- MnGeO2 (Cmc21): rev-vdW-DF2 maximum local spin moment 4.114 μ_B
- iron copper oxide (FeCuO3) (R-3): TASK maximum local spin moment 3.092 μ_B
- strontium copper tungsten oxide (Sr2CuWO6) (C2/m): r²SCAN maximum local spin moment 0.693 μ_B [measured: Sr2CuWO6 (I4/m): ordered moment = 0.57 μB (for Cu, 3 K, high-flux neutron powder diffraction)]
- MnS6F2 (C2/m), ferromagnetic order: r2SCAN+rVV10 maximum local spin moment 4.555 μ_B
- silver molybdenum bromide (Ag2MoBr6) (R-3): HSE06 maximum local spin moment 1.860 μ_B
- CuAs2O6 (P-1), -2.4% uniaxial strain along [010], other dimensions held: vdW-DF maximum local spin moment 0.560 μ_B
- CrTi2SiC4 (P3m1): HSE12s maximum local spin moment 2.492 μ_B
- O (P42/mnm): HSE06+D3(BJ) (remark: doubtful: it relaxed to a cell whose proportions differ from the given one's by over 8%) maximum local spin moment 0.830 μ_B
- FeS6F2 (P-1), antiferromagnetic order between adjacent (100) planes: r2SCAN0 maximum local spin moment 3.703 μ_B
- Rb2MoOCl5 (I4mm): HSE06 maximum local spin moment 0.388 μ_B
- manganese ruthenium gallium nitride (Mn2RuGaN) (P4/mmm): HSE06 maximum local spin moment 3.792 μ_B
- TiV2NbO8 (P2/m), at 5 GPa: HSE06 maximum local spin moment 1.404 μ_B
- MnPbTeO6 (P312): HSE06 (remark: not the ground state) maximum local spin moment 2.945 μ_B
- NiSeO4 (Cmcm): PBEsol+U (remark: not the ground state) maximum local spin moment 1.783 μ_B
- sodium chromium oxide (Na3CrO8) (I-42m): PBEsol maximum local spin moment 1.084 μ_B, magnetocrystalline anisotropy energy E_MCA (positive favors an easy axis) 0.002 meV atom⁻¹, magnetocrystalline anisotropy energy density (positive for an easy axis) 0.024 MJ/m³, element-resolved orbital moment for the most magnetic element -0.027 μ_B
- V2MoSe4Te2 (P-6m2): HSEsol maximum local spin moment 1.327 μ_B
- lead manganese fluoride (PbMn2F6) (P-31m), same cell size and shape as PbCo2F6: r2SCAN+rVV10 maximum local spin moment 4.591 μ_B
- cesium chromium sulfide (CsCrS2) (Immm), antiferromagnetic order between adjacent (100) planes: r²SCAN maximum local spin moment 2.406 μ_B, energy relative to the FM-initialized state -47.28 meV per Cr atom
- LiFeBr2I2 (C2), biaxially strained by +1.5% in the (001) plane, cell otherwise fixed: rSCAN maximum local spin moment 3.718 μ_B
- calcium copper oxide (CaCu3O4) (Cmmm), -0.5% strain applied along the [010] axis: HSE06 (remark: doubtful) maximum local spin moment 0.650 μ_B
- potassium manganese sulfide (KMn2S2) (I4/mmm): PBEsol+SOC (remark: doubtful: the result may owe much to the strain of another method's geometry) maximum local spin moment 1.680 μ_B
- lanthanum nickel platinum oxide (La2NiPtO6) (C2/m), ↑↑ spin arrangement: WC maximum local spin moment 1.436 μ_B
- AmOBr, nanosheet, biaxial strain ε_∥ = +1.5%: HSE06 maximum local spin moment 5.372 μ_B
- NaMnPO5 (P-1), shear strain of +4.5% between the [001] and [010] directions: r²SCAN maximum local spin moment 2.606 μ_B, total energy per atom referenced to zero strain 2.232 meV atom⁻¹, σ_shear 1.563 GPa
- CuSnGeO5 (C2/c): r²SCAN maximum local spin moment 0.658 μ_B
- yttrium iron sulfide (YFe2S6) (P-31m): HSEsol maximum local spin moment 0.530 μ_B
- EuPt2C (P6222): PBE+U maximum local spin moment 6.700 μ_B
- Pt2FeNi2Si2 (C2/m), spins 120° spiral: r²SCAN maximum local spin moment 2.754 μ_B
- CaFeSb2O6 (R3): PBEsol maximum local spin moment 3.637 μ_B
- spinel Ni2GeO4, +3% strain along the [110] axis, no transverse cell relaxation: HSE06 maximum local spin moment 1.720 μ_B, total energy per atom referenced to zero strain 8.861 meV atom⁻¹, σ_uniaxial (tensile > 0) 9.370 GPa [measured: unstrained Ni2GeO4 (spinel, Fd-3m): ordered moment = 2.2 μB (for Ni, neutron diffraction)]
- vanadium telluride (VTe) (Cmcm), biaxially strained by +2% in the (001) plane: HSE12s maximum local spin moment 2.501 μ_B
- calcite-type MnCO3, +2% strain along the [0001] axis, no transverse cell relaxation: r²SCAN maximum local spin moment 4.572 μ_B, total energy per atom referenced to zero strain 1.270 meV atom⁻¹, σ_uniaxial (tensile > 0) 2.450 GPa [measured: unstrained MnCO3 (calcite, R-3c): ordered moment = 5 μB (for Mn)]